DFT results

At the DFT-HSE06 level, Cd<sub>2</sub>AuGaTe<sub>4</sub> [I-42m] shows a theoretical VBM–CBM gap of 0.9 eV.
According to DFT-r2SCAN, LiAg<sub>2</sub>SbS<sub>4</sub> [Pmn2<sub>1</sub>] has a theoretical VBM–CBM gap of 1.0 eV.
At the an optimally tuned hybrid with spin-orbit coupling level, chalcopyrite AgGaSe<sub>2</sub> shows a theoretical VBM–CBM gap of 1.7 eV. Measurements on it find a band gap of 1.83 eV (direct).
According to r2SCAN+rVV10, Cs<sub>3</sub>In<sub>2</sub>BiAs<sub>2</sub> [Cmce] has a theoretical VBM–CBM gap of 0.6 eV.
At the DFT-HSE06 level, Mg<sub>6</sub>Be<sub>24</sub>Se<sub>25</sub>S<sub>5</sub> [P-4m2] shows a theoretical VBM–CBM gap of 3.1 eV.
At the an optimally tuned hybrid level, MgP<sub>4</sub> [P2<sub>1</sub>/c] shows a theoretical VBM–CBM gap of 1.2 eV.
According to r2SCAN+rVV10, GeSiB<sub>5</sub> [C2/m] has a theoretical VBM–CBM gap of 1.4 eV.
At the DFT-HSE06 level, Ca<sub>3</sub>(BO<sub>3</sub>)<sub>2</sub> [R-3c] shows a theoretical VBM–CBM gap of 6.8 eV.
According to r2SCAN+rVV10, Na4AgAlTe4 [Pbca] has a theoretical VBM–CBM gap of 2.2 eV.
At the DFT-r2SCAN level, ZrTi<sub>3</sub>B<sub>8</sub> [P6/mmm] shows a theoretical VBM–CBM gap of 0.0 eV.
At the OFR2 level, Cr<sub>3</sub>IrN [Pm-3m] shows a theoretical VBM–CBM gap of 0.0 eV.
According to HSE06+D3, Al<sub>2</sub>SeS<sub>2</sub> [R3m] has a theoretical VBM–CBM gap of 1.9 eV.
At the G0W0 with spin-orbit coupling level, BiZn<sub>2</sub>AlTe<sub>2</sub> [P3m1] shows a theoretical VBM–CBM gap of 0.8 eV.
At the DFT-HSE06 level, Y<sub>5</sub>Ni<sub>4</sub>AuSnSb<sub>4</sub> [I-4] shows a theoretical VBM–CBM gap of 0.3 eV.
According to r2SCAN+rVV10, Rh<sub>4</sub>Si<sub>5</sub>Se<sub>3</sub> [P1] has a theoretical VBM–CBM gap of 0.0 eV.
At the DD-r2SCANH with spin-orbit coupling level, Li<sub>6</sub>Zn<sub>13</sub>O<sub>16</sub> [P-43n] shows a theoretical VBM–CBM gap of 4.3 eV.
At the DFT-r2SCAN level, Ba<sub>2</sub>Os<sub>3</sub>Si<sub>5</sub> [Ibam] shows a theoretical VBM–CBM gap of 0.0 eV.
At the DFT-r2SCAN level, Sr5Ca4MgTe10 [P2/m] shows a theoretical VBM–CBM gap of 2.1 eV.
At the DFT-HSE06 level, ZnB2O4 [I-4] shows a theoretical VBM–CBM gap of 6.9 eV.
At the DFT-HSE06 level, Dy<sub>6</sub>ReO<sub>12</sub> [P2<sub>1</sub>/c] (remark: 4f levels left out) shows a theoretical VBM–CBM gap of 1.9 eV.
According to DFT-HSE06, wurtzite-derived Mg<sub>2</sub>PN<sub>3</sub> has a theoretical VBM–CBM gap of 5.1 eV. In experiments on it, the band gap is 5.0 eV (powder, diffuse reflectance).
At the r2SCAN+U level, AlTiO₅B [P2₁/c] shows a theoretical VBM–CBM gap of 3.2 eV.
According to DFT-r2SCAN, NaB3Se5 [Pna21] has a theoretical VBM–CBM gap of 2.7 eV.
At the vdW-DF-cx level, La<sub>2</sub>SnTe<sub>7</sub> [Cmmm] shows a theoretical VBM–CBM gap of 0.0 eV.
At the DFT-HSE06 level, YBi<sub>5</sub>Ti<sub>3</sub>MoO<sub>18</sub> [P1] shows a theoretical VBM–CBM gap of 2.9 eV.
At the vdW-DF-cx level, IrTe<sub>2</sub> [Pnma] shows a theoretical VBM–CBM gap of 0.0 eV. When IrTe2 (C2/m) is measured, the band gap is 0 eV (a metal, no gap).
According to DFT-r2SCAN, Zn<sub>3</sub>SbI<sub>3</sub> [Pmn2<sub>1</sub>] has a theoretical VBM–CBM gap of 0.0 eV.
At the DFT-HSE06 level, CaMg4SnBi2 [Amm2] shows a theoretical VBM–CBM gap of 0.5 eV.
According to DD-r2SCANH with spin-orbit coupling, Li2ZnBr4 [Pnma] has a theoretical VBM–CBM gap of 6.7 eV.
At the DFT-HSE06 level, MoRuIrB<sub>6</sub> [Ama2] shows a theoretical VBM–CBM gap of 0.0 eV.
According to r2SCAN+U, LiNiCr(PO<sub>4</sub>)<sub>2</sub> [Pmn2<sub>1</sub>] has a theoretical VBM–CBM gap of 2.7 eV.
According to DFT-HSE06, Li<sub>2</sub>Nb<sub>2</sub>Rh<sub>2</sub>TlIn [P-4m2] has a theoretical VBM–CBM gap of 1.2 eV.